{"formula": "tetragonal AgZn", "sg": "P4/mmm", "xc": "PBE", "V/N [Å^3/atom]": 16, "observed": "AgZn (Pm-3m): volume = 15.72 Å³/atom (diffraction)"}
{"formula": "tetragonal Ba2TiSnO6", "sg": "P4/mmm", "case": "-2.4% equibiaxial strain in (100)", "xc": "PBE", "V/N [Å^3/atom]": 13}
{"formula": "trigonal SbBN2", "sg": "P3m1", "xc": "PBE", "V/N [Å^3/atom]": 11}
{"formula": "cubic ordered Mg0.75Zn0.25O", "sg": "Pm-3m", "case": "-0.5% [110] uniaxial strain", "xc": "PBE", "V/N [Å^3/atom]": 10}
{"formula": "hexagonal HfSiC2", "sg": "P6_3mc", "xc": "PET-MAD-S 1.6 (machine-learned potential)", "V/N [Å^3/atom]": 13}
{"formula": "orthorhombic NbTiV2Si4", "sg": "Pmmm", "case": "-2% equibiaxial strain in (010)", "xc": "PET-OMat-S (machine-learned potential)", "V/N [Å^3/atom]": 14}
{"formula": "rock-salt yttrium monosulfide", "sg": "Fm-3m", "case": "pressurized to 0.5 GPa", "xc": "PBEsol", "V/N [Å^3/atom]": 20, "observed": "YS (Fm-3m) at ambient pressure: volume = 20.65 Å³/atom (diffraction)"}
{"formula": "hexagonal titanium", "sg": "P6/mmm", "case": "-0.5% [11-20] uniaxial strain", "xc": "spline MEAM (force field)", "V/N [Å^3/atom]": 17, "observed": "unstrained Ti (P63/mmc): volume = 17.66 Å³/atom (diffraction)"}
{"formula": "2H-tungsten diselenide", "case": "+1% equibiaxial strain in (0001)", "xc": "PBE+D3(BJ)", "V/N [Å^3/atom]": 20, "observed": "unstrained WSe2 (P63/mmc): volume = 20.15 Å³/atom (diffraction)"}
{"formula": "tetragonal Ca2SbTaO6", "sg": "P4/mmm", "xc": "PBE", "V/N [Å^3/atom]": 14}
{"formula": "rhombohedral ordered ZnS0.375Se0.625", "sg": "R3m", "xc": "PBEsol", "V/N [Å^3/atom]": 21}
{"formula": "orthorhombic Ti2HfCN2", "sg": "Immm", "xc": "PBE", "V/N [Å^3/atom]": 11}
{"formula": "In2Ga3Al3N8", "sg": "Pm", "case": "-0.5% biaxial strain in the (001) plane", "xc": "PBEsol", "V/N [Å^3/atom]": 12}
{"formula": "Sr2AlNbO6", "sg": "P4/mmm", "xc": "MACE-MPA-0 (machine-learned potential)", "V/N [Å^3/atom]": 12}
{"formula": "ZrSn3S8", "sg": "C2/m", "case": "-0.5% uniaxial strain along [010]", "xc": "optB88-vdW", "V/N [Å^3/atom]": 23}
{"formula": "LiPS3", "sg": "C2/m", "case": "-1% uniaxial strain along [010]", "xc": "PBE", "V/N [Å^3/atom]": 22, "observed": "unstrained LiPS3 (C2/m): volume = 20.67 Å³/atom (diffraction)"}
{"formula": "trigonal NbWAl10", "sg": "P312", "xc": "PBEsol", "V/N [Å^3/atom]": 16}
{"formula": "rhombohedral ordered Ga0.8Al0.2P", "sg": "R3m", "xc": "PBE", "V/N [Å^3/atom]": 21}
{"formula": "hexagonal ordered Nb0.5Ta0.5C", "sg": "P-6m2", "xc": "PET-OMat-S (machine-learned potential)", "V/N [Å^3/atom]": 13}
{"formula": "cubic YAl3N4", "sg": "Pm-3m", "xc": "PBEsol", "V/N [Å^3/atom]": 10}
{"formula": "monoclinic ordered Sn0.25Ge0.375Si0.375", "sg": "Cm", "case": "-1.2% [100] uniaxial strain", "xc": "PBEsol", "V/N [Å^3/atom]": 24}
{"formula": "HfTiS4", "sg": "P2/m", "xc": "PBE+D3(BJ)", "V/N [Å^3/atom]": 20}
{"formula": "orthorhombic ordered Sn0.25Si0.75C", "sg": "Pmm2", "xc": "PET-MAD-S 1.6 (machine-learned potential)", "V/N [Å^3/atom]": 12}
{"formula": "rhombohedral ordered Hf0.5Zr0.5Se2", "sg": "R-3m", "xc": "PBEsol", "V/N [Å^3/atom]": 21}
{"formula": "trigonal ordered Sc0.5Al0.5N", "sg": "P3m1", "xc": "WC", "V/N [Å^3/atom]": 12}
{"formula": "orthorhombic GaB5N3P3", "sg": "Amm2", "xc": "PET-OMat-S+D3(BJ) (machine-learned potential)", "V/N [Å^3/atom]": 13}
{"formula": "TiSi2O6", "sg": "C222", "xc": "PET-OMAD-S (machine-learned potential)", "V/N [Å^3/atom]": 16}
{"formula": "rhombohedral phosphorus trichloride", "sg": "R-3", "case": "pressurized to 1 GPa", "xc": "PET-OMAD-S+D3(BJ) (machine-learned potential)", "V/N [Å^3/atom]": 24}
{"formula": "rhombohedral CuAlC2O6", "sg": "R-3", "case": "+1.5% equibiaxial strain in (0001)", "xc": "WC", "V/N [Å^3/atom]": 9}
{"formula": "hexagonal TaNb2N3", "sg": "P-6m2", "case": "+1.5% equibiaxial strain in (0001)", "xc": "PET-OMat-S (machine-learned potential)", "V/N [Å^3/atom]": 11}
{"formula": "orthorhombic ordered Mg0.5Zn0.5O", "sg": "Cmmm", "case": "-1.6% equibiaxial strain in (001)", "xc": "PBE+D3", "V/N [Å^3/atom]": 13}
{"formula": "InAlGa2O6", "sg": "R3", "case": "+3% uniaxial strain along [1-100]", "xc": "PBE", "V/N [Å^3/atom]": 11}